Calculated properties

Q: What does DFT (r2SCAN) give for Co substituting for Ni (site 2 of 5) in NbMoNi14 (P4/mmm) (1 in 28)?
A: The D(E) averaged from about 0.4 eV below to about 0.4 eV above E_F is 0.955 states/eV per atom, the degree of spin polarisation around E_F is -50.13 %, the total spin moment per cell is 8.926 μB and the highest spin magnetic moment among all atomic sites is 2.110 μB.

Task: estimate the DFT (r2SCAN) result for the (110) surface of Nb5Mo4Cu (P4/mmm) (9.1 Å film).
Answer: D(E) averaged from about 0.2 eV below to about 0.2 eV above E_F 0.901 states/eV per atom

Q: What does PET-OMat-S (machine-learned potential) give for the point defect As(Al) (11-fold site) in δ-Al3Ni2 (P-3m1) (1 out of 18)?
A: The substitution energy E_sub is 0.68 eV.

Q: What does BEEF-vdW give for an atomically thin sheet of Hf2TaSSe5 (Cm) (1-layer slab)?
A: The D(E) averaged from about 0.2 eV below to about 0.2 eV above E_F is 0.332 states/eV per atom.

Task: estimate the DFT (r2SCAN) result for Cu2GeSe3 (Cmc21).
Answer: volume 21.6 A^3/atom
When Cu2GeSe3 (Cc) is measured, the volume is 21.48 Å³/atom (293 K, diffraction).

Task: estimate the DFT-PBEsol result for the point defect As(i)^{0} in Co4AsSb3 (Pmm2) (32-atom simulation cell).
Answer: displacement d_max of the most displaced host atom 2.071 Å

Q: What does DFT (r2SCAN) give for the Y2Zn6Ge3 (10-10) surface (P-62m) (12.9 Å thick film)?
A: The surface energy per unit area is 1.16 J/m^2.

Task: estimate the DFT-PBEsol result for the point defect V(Se)^{0} (site 3 of 4) in CuIn5Se8 (C2) (28-atom supercell, referenced to the pure elements) (remark: doubtful).
Answer: defect formation enthalpy ΔH_f 1.48 eV

Q: What does hybrid DFT (HSE06) give for the (010) surface of Ca2PtAu (Amm2) (5.8 Å film) (remark: doubtful: it includes the strain energy of another functional's geometry)?
A: The surface energy per unit area is 0.92 J/m^2.

Q: What does r²SCAN+SOC give for the point defect V(Hf)^{0} (site 1 of 2) in CaHf4S8 (R-3m) (26-atom supercell, referenced to the pure elements) (remark: doubtful: it includes the strain energy of another functional's geometry)?
A: The defect formation enthalpy ΔH_f is 4.78 eV.

Task: estimate the r²SCAN+rVV10 result for the CaRh2Al2 (100) surface (P4/mbm) (7.4 Å thick film) (remark: doubtful: it includes the strain energy of another functional's geometry).
Answer: surface energy per unit area 2.09 J/m^2

Task: estimate the DFT (r2SCAN) result for Sr6TeS4Se (C2/m) (remark: doubtful).
Answer: m_e* 0.41 m_0